First-principles data

## tetragonal Al3P2As (space group I-4m2, No. 119), (110)-plane biaxial strain: -0.5%
DFT (PBEsol) results
lattice constant a: 3.919 angstrom
lattice constant c: 16.53 angstrom
ρ: 2.851 g/cm^3
average nearest-neighbor distance: 2.385 angstrom
minimum first-shell coordination distance d_min of Al: 2.375 angstrom
longest Al–neighbour distance in the first coordination sphere: 2.434 angstrom

## AlB2-type ScB2
r2SCAN meta-GGA results
lattice constant a: 3.142 angstrom
lattice constant c: 3.527 angstrom
ρ: 3.666 g/cm^3
average nearest-neighbor distance: 2.053 angstrom
mean interatomic distance between scandium and its 12 nearest neighbouring atoms: 2.530 angstrom
measured: a = 3.146, c = 3.518 Å (hexagonal), density 3.67 g/cm³ (hexagonal, theoretical density)

## trigonal CoCu2In2 (space group P3m1, No. 156), P = 8 GPa
DFT (PBEsol) results
lattice constant a: 4.053 angstrom
lattice constant c: 5.242 angstrom
ρ: 9.255 g/cm^3
average nearest-neighbor distance: 2.472 angstrom
minimum first-shell coordination distance d_min of In: 2.501 angstrom
longest In–neighbour distance in the first coordination sphere: 2.998 angstrom

## hexagonal LiO (space group P63/mmc), -0.5% uniaxial strain along [11-20]
r2SCAN meta-GGA results
lattice constant a: 3.106 angstrom
lattice constant c: 7.583 angstrom
ρ: 2.414 g/cm^3
average nearest-neighbor distance: 1.782 angstrom
minimum first-shell coordination distance d_min of O: 1.538 angstrom
longest O–neighbour distance in the first coordination sphere: 1.538 angstrom
measured: unstrained LiO (hexagonal, P63/mmc): density 2.36 g/cm³; unstrained LiO (P63/mmc): a = 3.183, c = 7.726 Å (diffraction)